Calculated properties

Task: estimate the non-SCC DFTB (tight binding) result for 19H-SiC (P3m1) (-1% biaxial strain in the (10-10) plane).
Answer: atomic volume 10.4 Å³ per atom
In experiments on unstrained SiC (P3m1), the volume is 10.34 Å³/atom (diffraction).

Task: estimate the MACE-MPA-0 (machine-learned potential) result for rock-salt silver(I) fluoride (Fm-3m, No. 225).
Answer: atomic volume 16.0 Å³ per atom
Experiment gives AgF (Fm-3m) a volume of 14.89 Å³/atom (diffraction).

Task: estimate the DFT-PBE result for a 2D sheet of GaSbSe2Te (in-plane εxx = εyy = +3%) (remark: without LO-TO splitting).
Answer: highest optical phonon frequency at Γ 195 cm^-1

Q: What does DFT-PBE give for PtNiGe2 (Pmc21)?
A: The DOS within ~0.2 eV of EF is 0.299 states/eV per atom.

Q: What does DFT-PBEsol give for a 2D sheet of Zr2TiS6 (uniaxial ΔL/L0 = -1.2% along the in-plane direction orthogonal to a shortest lattice vector)?
A: The in-plane strain perpendicular to the loading direction is 0.244 %.

Task: estimate the DFT-PBEsol result for CsInCl4 (P42/nmc).
Answer: atomic volume 37.3 Å³ per atom

Q: What does PET-OMat-S+D3(BJ) (machine-learned potential) give for Hf2SSe3 (P3m1) (+2.4% uniaxial strain along [11-20])?
A: The strain energy is 4.783 meV/atom and the σ_uniaxial (tensile > 0) is 2.631 GPa.

Task: estimate the DFT-PBE result for NbW2GeSi5 (Cm, No. 8).
Answer: atomic volume 14.3 Å³ per atom

Q: What does DFT (LDA) give for zinc-blende indium(III) phosphide?
A: The direction-averaged hole mass mh (harmonic mean) is 0.086 m_0.
In experiments on InP (F-43m), the hole mass is 0.4 m_e (averaged).

Task: estimate the DFT-r2SCAN result for ordered Sn0.375Ge0.625 (Pm, No. 6) (under 2 GPa).
Answer: longest Sn–neighbour distance in the first coordination sphere 2.769 angstrom and (V − V0)/V0 -3.203 %

Q: What does DFT (LDA) give for ordered W0.6Mo0.4N (P-6m2, No. 187)?
A: The DOS within ~0.2 eV of EF is 0.547 states/eV per atom.

Task: estimate the PW91 result for NiPtAg2 (P3m1, No. 156) (remark: doubtful: it includes the strain energy of another functional's geometry).
Answer: formation enthalpy 0.08 eV per atom

Task: estimate the DFT (LDA) result for GaInSSe (Pm, No. 6) (uniaxial strain ε = -0.75% along [100]).
Answer: direction-averaged hole mass mh (harmonic mean) 0.179 m_0

Q: What does vdW-DF2 give for ZnPbSSe (P3m1, No. 156) (remark: doubtful: the cell is unstable against strain in DFT)?
A: The single-crystal elastic constant C11 is 47.87 GPa, the single-crystal elastic constant C12 is 25.05 GPa, the single-crystal elastic constant C13 is 26.65 GPa, the single-crystal elastic constant C33 is 59.47 GPa and the single-crystal elastic constant C44 is -14.51 GPa.

Task: estimate the DFT (LDA) result for PtAg3 (Cmmm).
Answer: theoretical E_gap 0.00 eV

Q: What does DFT-PBE give for Ti2CaBaO6 (P4mm, No. 99) (biaxial ε∥ = -1%, (001) plane)?
A: The lattice parameter along the a axis is 5.477 angstrom, the lattice parameter c is 4.435 angstrom, the theoretical density is 4.607 g/cm³, the avg. NN distance rNN is 2.011 angstrom, the minimum first-shell distance around Ca is 2.358 angstrom and the longest Ca–neighbour distance in the first coordination sphere is 2.358 angstrom.

Task: estimate the revPBE result for Mg4SrBaSb4 (P-3m1, No. 164).
Answer: theoretical Eg^dir 1.480 eV

Task: estimate the DFT (LDA) result for a 2D sheet of ordered Cd0.75Zn0.25F2.
Answer: avg. NN distance rNN 2.117 angstrom, thickness d from the bottommost to the topmost atom 2.136 angstrom, lattice parameter along the a axis 3.326 angstrom, b 11.58 angstrom and average F-site bond length (3 nearest neighbors) 2.163 angstrom

Task: estimate the LAK result for Heusler GaNi2Ti (Fm-3m, No. 225).
Answer: atomic volume 13.0 Å³ per atom
Experimentally, it has a volume of 12.71 Å³/atom (diffraction).

Q: What does DFT-PBE give for LaKSi4 (Pmmm, No. 47)?
A: The formation enthalpy is -0.21 eV per atom.

Task: estimate the WC result for Fe4Mn (I4/mmm, No. 139) (biaxial ε∥ = +1%, (001) plane) (remark: doubtful).
Answer: net magnetization 1.39 μB/atom

Q: What does PET-OMAD-S (machine-learned potential) give for SnZnPb3S5 (I4mm, No. 107) (remark: without LO-TO splitting)?
A: The highest optical phonon frequency at Γ is 320 cm^-1.

Task: estimate the DFT-PBE result for LiScCu2O4 (P4/mmm).
Answer: formation enthalpy -1.60 eV per atom

Q: What does DFT-PBE give for Al4AuNdGe2 (R-3m, No. 166) (biaxial ε∥ = -1%, (10-10) plane)?
A: The lattice parameter along the a axis is 4.259 angstrom, the lattice parameter c is 31.66 angstrom, the theoretical density is 6.003 g/cm³, the avg. NN distance rNN is 2.643 angstrom, the minimum first-shell distance around Nd is 3.044 angstrom and the longest Nd–neighbour distance in the first coordination sphere is 3.057 angstrom.
Experiment gives unstrained Al4AuNdGe2 (rhombohedral, triangular Nd layers, R-3m) a = 4.226, c = 31.359 Å (single crystal, hexagonal setting, X-ray diffraction).

Q: What does DFT-PBEsol give for GaIn2PAs2 (Cm, No. 8) (remark: without LO-TO splitting)?
A: The highest optical phonon frequency at Γ is 340 cm^-1.

Q: What does PET-OMat-S (machine-learned potential) give for Sr2BaSb2 (Cmc2_1, No. 36)?
A: The atomic volume is 41.5 Å³ per atom.

Task: estimate the DFT-PBE result for Ni7Ca3Si4 (Pnnm, No. 58).
Answer: formation enthalpy -0.41 eV per atom

Q: What does PBE+D3(BJ)-ATM+SOC give for ScTa (P-3m1)?
A: The DOS within ~0.2 eV of EF is 1.197 states/eV per atom and the Fermi velocity averaged over the Fermi surface is 2.052 10⁵ m/s.

Q: What does DFT-PBEsol give for Pb2HfTiO6 (Pmm2) (+2.4% biaxial strain in the (001) plane)?
A: The strain energy is 11.19 meV/atom and the mean in-plane normal stress in the tension-positive convention is 5.798 GPa.

Task: estimate the PET-OMat-S (machine-learned potential) result for InAl2Sb2As (P3m1).
Answer: formation enthalpy -0.19 eV per atom

Q: What does DFT-PBEsol give for ordered Ta0.25Nb0.75N (Pmm2, No. 25) (biaxial ε∥ = +4.5%, (001) plane)?
A: The longest Ta–neighbour distance in the first coordination sphere is 2.286 angstrom and the strain along the (001) plane normal is -2.286 %.

Q: What does DFT-PBE give for LiAl (P-6m2, No. 187)?
A: The atomic volume is 16.3 Å³ per atom.